At the HSE level, KGaZrSe4 (C2/m) shows a calculated least direct gap of 1.08 eV and a density of 4.16 g/cm³.
At the HSE level, InScBa2TeSe4 (Cmc2_1, #36) shows a calculated least direct gap of 1.40 eV and a calculated band gap with spin-orbit coupling of 1.29 eV.
According to HSE, ZnLa2O4 (I4/mmm, #139) has a calculated least direct gap of 2.98 eV and a calculated band gap with spin-orbit coupling of 2.12 eV.
According to HSE, Zn2NBr (Pnma, #62) has a calculated least direct gap of 3.31 eV, a calculated band gap with spin-orbit coupling of 3.28 eV, a density of 5.07 g/cm³ and an energy above competing phases of -62 meV/atom. Experimentally, Zn2NBr (Pna21) has a band gap of 3.28 eV.
According to HSE, WMgN2 (R3m, #160) has a calculated least direct gap of 2.53 eV.
At the HSEsol level, TlNaKCsF6 (P-1, #2) shows a calculated least direct gap of 5.71 eV, a calculated band gap with spin-orbit coupling of 5.65 eV, a density of 4.68 g/cm³ and an energy above competing phases of 47 meV/atom.
At the HSE level, Rb2SnTe3 (C2/m) shows a calculated least direct gap of 1.41 eV.
According to r2SCANh, KNbO2 (P63/mmc) has a calculated least direct gap of 2.27 eV and a density of 5.43 g/cm³.
At the r2SCAN+U+rVV10 level, Mn3O8Te2 (C2/c, #15) shows a calculated least direct gap of 1.40 eV.
At the HSE level, AlCdKP2 (P2/m, #10) shows a calculated least direct gap of 1.90 eV.
At the HSE level, Sc2Ca2O5 (Pbam, #55) shows a calculated least direct gap of 4.97 eV.
According to HSE, LiCaAs (P63/mmc) has a calculated least direct gap of 2.15 eV and a calculated band gap with spin-orbit coupling of 1.59 eV.